Crystal & Symmetry & System & Theory & Remark & Result & expt. \\
\hline
Sn₂Ge₅Te₇ & R3̄m, No. 166 & - & HSE06 hybrid DFT & - & theoretical VBM–CBM gap 0.33 eV & - \\
CuZrF₆ & P2/c, No. 13 & - & DFT (PBEsol) & - & formation energy -2.81 eV/atom & - \\
SnSi₄ & I4̄m2, No. 119 & -1% biaxial strain parallel to (001) & DFT (PBEsol) & - & volume per atom 22.3 A^3/atom & - \\
Co₅AlSi₄ & P4/mmm, No. 123 & - & DFT (PBEsol) & doubtful & spin polarization near EF -25.07 % & - \\
HfZrB4 & P6/mmm & -3% biaxial strain in the (10-10) plane & BLYP & - & theoretical VBM–CBM gap 0.00 eV & - \\
Hf₂CoCu₃Al₂ & P3m1, No. 156 & +1.6% strain along the [112̄0] axis, no transverse cell relaxation & DFT (PBEsol) & - & DOS near EF (about ±0.2 eV) 0.536 states/eV per atom; strain energy 2.992 meV per atom; uniaxial stress (tension positive) 4.031 GPa & - \\
fluorite-type SnO2 & Fm-3m & - & DFT-LDA & doubtful: it includes the strain energy of another functional's geometry & formation energy -1.81 eV/atom & SnO2 (P42/mnm): formation enthalpy -137.8 kcal/mol (crystalline oxide) \\
Sr₈Ir₄CoCu₃ & R3m, No. 160 & - & SevenNet-0 (machine-learned potential) & - & volume per atom 33.5 A^3/atom & - \\
cubic perovskite BaNpO₃ & - & - & HISS & doubtful & DOS near EF (about ±0.2 eV) 0.640 states/eV per atom; spin polarization near EF 100 % & - \\
TiWAl₁₀ & P312, No. 149 & +1.5% biaxial strain parallel to (0001) & DFT (PBEsol) & doubtful & net magnetization 0.03 μ_B/atom & - \\
Al₅As₄Bi & I4̄, No. 82 & - & GFN1-xTB (tight binding) & - & wavenumber of the lowest-lying optical phonon at the Brillouin zone centre (negative if imaginary) 40.69 1/cm & - \\
hexagonal delafossite ScCuO₂ & - & - & HSE06 hybrid DFT & - & volume per atom 12.9 A^3/atom & volume 12.78 Å³/atom (200 K, diffraction) \\
MgAlInSiO₆ & R3, No. 146 & - & HSE06 hybrid DFT & - & theoretical VBM–CBM gap 5.44 eV & - \\
Cs₂Rb₂Mg₄Sb₃As & I4mm, No. 107 & with the lattice vectors of Cs₂K₂Mg₄Sb₃As & HISS & - & elastic stiffness constant C13 13.33 GPa; elastic stiffness constant C33 28.14 GPa; elastic stiffness constant C44 9.00 GPa; Poisson's ratio νH in the Hill approximation 0.243; polycrystalline P-wave velocity 3.202 km/s; polycrystalline shear wave velocity 1.866 km/s & - \\
Ga3AlPAs3 & P3m1 & +1% biaxial strain in the (10-10) plane & r²SCAN+D3(BJ) & - & direction-averaged hole mass mh (harmonic mean) 0.207 m0 & - \\
Hf6AlGaN & F-43m & - & r2SCAN meta-GGA & - & volume per atom 18.3 A^3/atom & - \\
MnI₂ & C2/m, No. 12 & - & r²SCAN+D3(BJ) & - & volume per atom 33.5 A^3/atom & - \\
AgNaAl₂Te₄ & I4̄, No. 82 & - & AM05 & - & formation energy -0.43 eV/atom & - \\
Hf₃Se₅Te & R3, No. 146 & - & vdW-DF-cx & doubtful: it includes the strain energy of another functional's geometry & formation energy -1.30 eV/atom & - \\
PuRu & Pm3̄m, No. 221 & ε_[110] = +1.6%, uniaxial & DFT (PBEsol) & doubtful & wavenumber of the lowest-lying optical phonon at the Brillouin zone centre (negative if imaginary) 118.2 1/cm & - \\
In3AuSb4 & P4/mmm & - & r2SCAN meta-GGA & - & DOS near EF (about ±0.2 eV) 0.515 states/eV per atom & - \\
Mn₁₅Co & Cmmm, No. 65 & with the lattice vectors of V₁₅Co & DFT (PBEsol) & doubtful & DOS near EF (about ±0.4 eV) 1.427 states/eV per atom; spin polarization near EF 17.85 %; largest atomic spin magnetic moment 2.704 μB & - \\
SnCd5Se3TeS2 & Cm & +4.5% shear strain between [010] and [100] & r2SCAN meta-GGA & - & nearest-neighbor distance averaged over all atoms 2.759 Å; shortest Sn nearest-neighbour distance 2.807 Å; maximum distance from Sn to its first-shell neighbors 3.019 Å & - \\
Rh2CoPb & I4/mmm & - & r2SCAN meta-GGA & doubtful: it relaxed to a cell whose proportions differ from the given one's by over 8% & formation energy 0.04 eV/atom & - \\
Cd₃Hg₅O₈ & P1, No. 1 & at 4 GPa & GW (G₀W₀@r²SCAN) & - & theoretical minimum direct band gap 1.453 eV & - \\
TaFe2B4 & Immm & - & r2SCAN meta-GGA & - & net magnetization 0.35 μ_B/atom & - \\
Sc₄AsSe₃ & Cmmm, No. 65 & - & r²SCAN+rVV10 & - & DOS near EF (about ±0.2 eV) 0.484 states/eV per atom & - \\
Cu₂CdGeSe₃Te & Cm, No. 8 & - & DFT (PBEsol) & - & formation energy -0.27 eV/atom & - \\
Ni₅Cu₇ & P3m1, No. 156 & +1.2% biaxial strain parallel to (0001) & DFT (PBEsol) & - & volume per atom 11.1 A^3/atom & - \\
Hf₅Zn & P4/mmm, No. 123 & - & DFT (PBEsol) & - & formation energy -0.05 eV/atom & - \\
PbSrTi₂O₆ & P4/mmm, No. 123 & at 6 GPa & HSE06 hybrid DFT & - & theoretical VBM–CBM gap 3.21 eV & Pb0.5Sr0.5TiO3 (alloy): optical gap 3.55 eV (film) \\
RuAgCo & Pmm2, No. 25 & - & LDA (VWN) & - & net magnetization 0.60 μ_B/atom & - \\